Within GGA-PBEsol, Cd$_4$HfIr$_5$ (#123) is found to have a density of states within about 0.2 eV of the Fermi energy of 0.633 states/eV per atom. Within r²SCAN, Au$_3$Zr (#59) (-3% isotropic strain within the (010) plane) is found to have a density of states within about 0.2 eV of the Fermi energy of 0.466 states/eV per atom, an E(ε) − E(0) of 18.16 meV per atom and a mean in-plane stress (negative in compression) of -4.890 GPa. Nb (#66) was studied in HSE, where its density of states within about 0.2 eV of the Fermi energy equals 0.718 states/eV per atom. Within AM05+SOC, L21 AlCo$_2$Nb is found to have a density of states within about 0.2 eV of the Fermi energy of 0.476 states/eV per atom, a maximum spin magnetic moment on a single atom of 0.981 μ_B and a highest atom-resolved orbital moment m$_L$ in absolute value of 0.036 μ_B. When it is measured, the ordered moment is 0.67 μB (for Co). Within HSE, Al$_3$Co$_3$Pt$_2$ (#166) (with the lattice vectors of Co$_3$Pt$_2$Ni$_3$) is found to have a density of states within about 0.2 eV of the Fermi energy of 0.355 states/eV per atom, a spin polarization near E$_F$ of -29.61 % and a maximum spin magnetic moment on a single atom of 2.100 μ_B. AlMo$_2$Rh (#123) (with the lattice vectors of Mo$_2$RhCo) was studied in r²SCAN, where its density of states within about 0.2 eV of the Fermi energy equals 0.529 states/eV per atom, its Fermi velocity averaged over the Fermi surface equals 3.254 10⁵ m/s, its VRH shear modulus G equals 121.2 GPa, its E$_{VRH}$ equals 323.2 GPa, its elastic constant C$_{11}$ equals 599.9 GPa and its elastic constant C$_{12}$ equals 127.2 GPa. CV$_3$ (#63) was studied in optB88-vdW, where its density of states within about 0.2 eV of the Fermi energy equals 0.547 states/eV per atom. Ga3In2 (R-3m) was studied in WC, where its density of states within about 0.2 eV of the Fermi energy equals 0.391 states/eV per atom.